Sc3ZnAl3Ge2 (P-62m)
functional: PBEsol
formation energy: -0.62 eV/atom

CaLaPd<sub>2</sub>As<sub>2</sub> (P-3m1, trigonal)
functional: LDA
volume per atom: 20.7 Å³/atom

LuNbO4 (C2/m)
functional: HSE06
calculated band gap E<sub>g</sub>: 4.90 eV

AsGa<sub>2</sub>Al<sub>2</sub>N<sub>5</sub> (R3m, rhombohedral), in the InGa<sub>2</sub>Al<sub>2</sub>N<sub>5</sub> lattice
functional: PBEsol
remark: without LO-TO splitting
highest optical phonon frequency at Γ: 729 cm-1

Cs2AgRhH6 (P-3m1)
functional: PBEsol
remark: without LO-TO splitting
highest optical phonon frequency at Γ: 1821 cm-1

TiCrRu2Ir4 (P4/mmm)
functional: PET-OMat-S (machine-learned potential)
formation energy: -0.36 eV/atom

Ta<sub>2</sub>Ni<sub>2</sub>Sn (Cmmm, orthorhombic)
functional: RPA@r2SCAN
formation energy: -0.16 eV/atom

CsNaPdH<sub>2</sub> (I4mm, tetragonal), (001) biaxial strain, ε = -0.75%
functional: PBEsol
remark: doubtful
orientationally averaged electronic relative permittivity ε<sub>r</sub>,∞: 8.503
directionally averaged long-wavelength refractive index: 2.916

Sr2CuPdCl8 (Fmmm)
functional: PET-OMat-S+D3(BJ) (machine-learned potential)
remark: not the ground state
Voigt–Reuss–Hill shear modulus: 12.35 GPa
VRH-averaged elastic modulus E: 33.47 GPa
largest normal-mode wavenumber at the simulation cell's Brillouin-zone center: 314.0 cm-1
ΔH<sub>mix</sub> relative to SrCuCl<sub>4</sub> (I4/mcm) and SrPdCl<sub>4</sub> (I4/mcm): -1.311 meV atom⁻¹
Poisson's ratio (Voigt–Reuss–Hill average): 0.355
v<sub>L</sub> (polycrystal): 3.960 km/s

chalcopyrite ZnSiSb<sub>2</sub>, (100) biaxial strain, ε = +1%
functional: HSE06
volume per atom: 27.9 Å³/atom

Cs1 Ir1 S2 (P6₃/mmc, #194)
functional: SOGGA11
lowest ω<sub>opt</sub>(Γ) (< 0 if imaginary): 32.77 cm-1
orientationally averaged electronic relative permittivity ε<sub>r</sub>,∞: 9.308
directionally averaged long-wavelength refractive index: 3.051

SrRuTeO<sub>6</sub> (P312, trigonal), uniaxial strain ε = -2.4% along [0001]
functional: r2SCAN
maximum atom-resolved spin moment: 1.300 Bohr magnetons
strain-induced change in total energy: 2.299 meV atom⁻¹
applied uniaxial stress (σ > 0 for tension): -2.162 GPa

Ga<sub>2</sub>STe<sub>2</sub> (Imm2, orthorhombic)
functional: r2SCAN
Debye temperature (elastic): 209.6 K

rock-salt VC (Fm-3m, cubic)
functional: PBEsol
volume per atom: 8.7 Å³/atom
lab value: volume 9.14 Å³/atom (diffraction)

TiZr<sub>2</sub>S<sub>2</sub>Se<sub>4</sub> (C2/m, monoclinic), (010) biaxial strain, ε = +0.75%
functional: rVV10
volume per atom: 24.2 Å³/atom

Hf<sub>2</sub>Zr<sub>2</sub>CN<sub>3</sub> (Pmmm, orthorhombic)
functional: OFR2
remark: doubtful: it includes the strain energy of another functional's geometry
formation energy: -1.79 eV/atom

half-Heusler TiIrAs, (001) biaxial strain, ε = +1%
functional: HSE06
calculated band gap E<sub>g</sub>: 1.44 eV

Cr<sub>6</sub>AlGaN<sub>2</sub> (Fm-3m, cubic)
functional: rMS-RPBEl
electronic density of states near the Fermi level (within about 0.2 eV): 0.916 states/eV per atom

WAs2 (C2/m), +1% biaxial strain in the (001) plane
functional: PBEsol
volume per atom: 16.9 Å³/atom

Cu<sub>3</sub>P (P6<sub>3</sub>22, hexagonal)
functional: LDA
electronic density of states near the Fermi level (within about 0.2 eV): 0.376 states/eV per atom

ramsdellite TiO<sub>2</sub>
functional: HSE06
calculated minimum direct band gap: 4.277 eV
lab value: TiO2 (anatase, I41/amd): smallest direct gap 3.5 eV

CsNS<sub>3</sub> (R3m, rhombohedral), in the FrNS<sub>3</sub> lattice
functional: PBEsol
remark: without LO-TO splitting
highest optical phonon frequency at Γ: 808 cm-1

ordered Ga<sub>0.625</sub>Al<sub>0.375</sub>Sb (Amm2, orthorhombic)
functional: TM
orientationally averaged effective hole mass (harmonic average): 0.113 m_0

ScNi<sub>5</sub>Al<sub>4</sub> (P4/mmm, tetragonal)
functional: r2SCAN
resistivity ρ at 300 K: 9.9 micro-ohm cm